Calculated properties

A (101) slab of VMo2B2 [P4/mbm] (9.6 Å film) was studied in r2SCAN+SOC (remark: doubtful: it includes the strain energy of another functional's geometry), where its surface energy equals 3.65 J/m2.
Within MACE-MPA-0 (machine-learned potential), Ti2TaRh3 [P4/mmm] is found to have a shear modulus (Hill average) of 59.38 GPa, a Young's modulus (Hill average) of 162.6 GPa, an elastic constant C11 of 308.1 GPa, an elastic constant C12 of 129.6 GPa, an elastic constant C13 of 173.2 GPa and an elastic constant C33 of 296.9 GPa.
A neutral vacancy on the Cd sublattice (next to 2 Se and 2 Te) in Mg2Cd2Se3Te [Cm] (32-atom cell, from the pure elements) was studied in DFT-HSE06, where its formation energy equals 3.00 eV.
Ti2VSi2Ge [Cmmm] was studied in PET-OMat-S (machine-learned potential), where its volume equals 14.6 Å³/atom.
A (010) slab of TiRh6Al5 [Cmmm] (6.3 Å film) was studied in PET-MAD-S 1.6 (machine-learned potential), where its surface energy equals 1.92 J/m2.
Bi at the Se position (next to 1 Pt and 2 Sn) in Sn2PtSe6 [C2/m] (1 in 18) was studied in r2SCAN+rVV10, where its lattice constant a equals 13.72 Å, its lattice constant b equals 3.786 Å, its lattice constant c equals 8.842 Å, its mean distance from the doped site to its 3 nearest neighbours equals 2.914 Å and its change in volume per atom equals 0.733 %.
GaAl3As3Sb [Amm2] was studied in r2SCAN+SOC (remark: doubtful: it includes the strain energy of another functional's geometry), where its formation energy equals -0.46 eV/atom.
Within HISS+SOC, CaIrO3-type MgGeO3 is found to have a calculated smallest direct gap of 5.994 eV. When MgGeO3 (Pbca) is measured, the optical gap is 5.68 eV (polycrystal, 295 K, diffuse reflectance).
Ga3AlPSb3 [P3m1] was studied in DFT-HSE06, where its formation energy equals -0.29 eV/atom.
Within DFT-r2SCAN, a (10-10) slab of Fe3Co2Pt [P-3m1] (14.0 Å film) is found to have a work function of 4.04 eV.
Within DFT (LDA), neutral interstitial F in B2PSb [R3m] (32-atom cell) (remark: doubtful: the moment doesn't fit the electron count, so bands are partly filled on this k-mesh) is found to have a net spin moment of the cell of 0.623 μB and a largest spin moment on one atom of 0.095 μB.
Sn2GeSi3C2 [Pm] was studied in DFT-PBEsol, where its volume equals 18.1 Å³/atom.
Within RPA@r2SCAN, WSO2 [P4/mmm] (remark: doubtful: the cell and its end members may not have kept one structure) is found to have an energy of mixing from WO3 and WS3 in the Pm-3m structure of 16.27 meV/atom.
Within DFT-PBEsol, C at the O position (6-fold site) in BaZrO3 [I4/mcm] (1 in 24) is found to have a net spin moment of the cell of 2 μB and a largest spin moment on one atom of 1.084 μB.
Within DFT-HSE06, a (11-20) slab of ZrTa2WC4 [R3m] (6.3 Å film) (remark: doubtful: it includes the strain energy of another functional's geometry) is found to have a surface energy of 3.28 J/m2.
A (100) slab of Zn3Sb2 [P-1] (8.4 Å film) was studied in WC, where its calculated band gap equals 0.56 eV.